DFT results

Formula & Symmetry & Functional & Volume per atom [Å^3/atom] & experiment \\
\hline
B2 LuPd & - & LDA & 18.8 & volume = 20.04 Å³/atom (diffraction) \\
VMo3 & Fm-3m & r2SCAN & 15.0 & - \\